Calculations on monoclinic Na2Nb4O11 [#12] with DFT-PBEsol (remark: without LO-TO splitting) yield a top zone-centre optical mode of 942 cm-1.
With MS2, we obtain for SbHF2 [P4/mmm] a V/N of 19.5 Å3/atom.
Calculations on β-quartz SiO2 with PBE+D3(BJ) yield a minimum optical phonon frequency ω_min at the Γ point (imaginary modes negative) of -81.07 cm-1.
Calculations on trigonal GaAlBN3 [#156] (at 1.5 GPa) with DFT-PBE yield a conduction-band effective mass of 0.37 m0.
Calculations on ScGe2SbTe5 [P3m1] (+1.6% uniaxial strain along [1-100]) with hybrid DFT (HSE06) yield a computed minimum direct band gap of 0.622 eV.
With DFT (r2SCAN), we obtain for tetragonal Hg4S3Te [#121] a V/N of 28.3 Å3/atom.
With DFT-PBEsol, we obtain for La2ScAlO6 [P4/mmm] an a-axis length of 3.928 Å, a lattice constant c of 7.725 Å, a crystal density of 6.208 g/cm³ and a nearest-neighbor distance averaged over all atoms of 2.068 Å.
With DFT-PBEsol, we obtain for rhombohedral Ta2CS [#166] an enthalpy of formation of -0.77 eV/atom.
With DFT-PBEsol, we obtain for monoclinic GaScN2 [#8] (in the unit cell of GaAlN2) (remark: doubtful) a directionally averaged hole effective mass (harmonic mean) of 1.776 m0.
When unstrained Si (Fd-3m) is measured, the volume is 20.02 Å³/atom (diffraction). With DFT-PBEsol, we obtain for open-framework Si (Si24) [#63] (-1.5% isotropic strain within the (100) plane) a V/N of 21.1 Å3/atom.
With revPBE, we obtain for cubic Sr2HfGeO6 [#225] a V/N of 12.9 Å3/atom.
With r²SCAN+D4, we obtain for CdZn3S4 [P3m1] (-0.75% biaxial strain in the (10-10) plane) a V/N of 20.5 Å3/atom.
As measured, unstrained CrSBr (orthorhombic layered van der Waals, Pmmn) has a saturation moment per atom of 0.9167 μB (single crystal, in a saturating field, magnetization). Calculations on orthorhombic CrSBr [#59] (under uniaxial strain of -1.6% in the [001] direction) with rSCAN yield a magnetic moment per atom of 1.00 μ_B/atom.
Calculations on Mg3InGaO6 [R3m] with MACE-MPA-0 (machine-learned potential) yield an enthalpy of formation of -2.38 eV/atom.
Calculations on hexagonal Nb4CdAlC2 [#187] with DFT-PBE yield a DOS within ~0.2 eV of EF of 0.426 states/eV per atom.
With PET-OMAD-S+D3(BJ) (machine-learned potential), we obtain for Mg7ZnO8 [Cmmm] (-0.75% uniaxial strain along [100]) a V/N of 9.1 Å3/atom.
Calculations on a sheet of WSSe (-2.4% biaxial strain in its plane) with DFT (r2SCAN) yield a minimum optical phonon frequency ω_min at the Γ point (imaginary modes negative) of 206.0 cm-1.
With DFT-PBE, we obtain for hexagonal CaCdZn10 [#191] (remark: doubtful) a DOS within ~0.4 eV of EF of 0.367 states/eV per atom.
With MACE-MPA-0 (machine-learned potential), we obtain for CdMgSn2O6 [R3] (+2.4% biaxial strain in the (11-20) plane, other dimensions held) an E(ε) − E(0) of 12.39 meV per atom and a mean in-plane stress σ∥ (positive = tensile) of 6.247 GPa.
With PBE+SOC, we obtain for rhombohedral PbZnS2 [#166] (remark: doubtful: the gap is so narrow that the bands may be inverted) a directionally averaged hole effective mass (harmonic mean) of 0.254 m0.
With DFT-PBEsol, we obtain for orthorhombic MnCo2Ni [#25] a magnetic moment per atom of 1.37 μ_B/atom.
In the lab, HfTiO4 (Pbcn) at ambient pressure shows a density of 7.21 g/cm³. Calculations on orthorhombic HfTiO4 [#31] (at 10 GPa) with DFT-PBE yield an a-axis length of 3.088 Å, a b lattice parameter of 9.333 Å, a lattice constant c of 4.654 Å, a crystal density of 7.188 g/cm³, a nearest-neighbor distance averaged over all atoms of 1.976 Å and a shortest center-to-vertex distance in the Hf coordination polyhedron of 2.047 Å.
Calculations on Sn3SiO8 [R-3] with DFT-PBE yield a C13 of 88.55 GPa, a C33 of 383.5 GPa, a C44 of 83.31 GPa, a Voigt-Reuss-Hill Poisson ratio ν_VRH of 0.274, a longitudinal wave velocity of the polycrystalline aggregate of 7.045 km/s and a polycrystalline transverse sound velocity of 3.933 km/s.
Calculations on In2Ga2P3As [R3m] (+2% uniaxial strain along [0001]) with DFT-PBEsol yield a V/N of 23.6 Å3/atom.
Calculations on orthorhombic TaNb2VO10 [#38] (+1% isotropic strain within the (100) plane) with DFT-PBEsol yield a V/N of 16.6 Å3/atom.
With PBEsol+D3(BJ), we obtain for orthorhombic K2SnAs2 [#72] (remark: doubtful: it includes the strain energy of another functional's geometry) an enthalpy of formation of -0.38 eV/atom.
Calculations on orthorhombic BaPbHfZrO6 [#47] (-1.5% isotropic strain within the (001) plane) with PET-OMat-S (machine-learned potential) yield a V/N of 14.5 Å3/atom.
In experiments on ZrSi (Pnma), the formation enthalpy is -35.3 kcal/mol (B27, 298 K). With DFT (r2SCAN), we obtain for alpha-ZrSi [#62] an enthalpy of formation of -0.98 eV/atom.
When GeO2 (P3221) is measured, the bulk modulus is 39.1 GPa (quartz structure, isothermal, neutron diffraction compression). With SevenNet-0 (machine-learned potential), we obtain for alpha-quartz GeO2 [#154] a bulk elastic modulus of 35 GPa.
Calculations on PtNi3 [Pmmm] with SevenNet-0 (machine-learned potential) yield an enthalpy of formation of -0.03 eV/atom.
With DFT-PBE, we obtain for a sheet of W2SeTe3 (remark: doubtful) an ionisation energy of 4.89 eV.
With DFT-PBE, we obtain for tetragonal LaYAl2O6 [#123] (at 2.5 GPa) a conduction-band effective mass of 0.52 m0.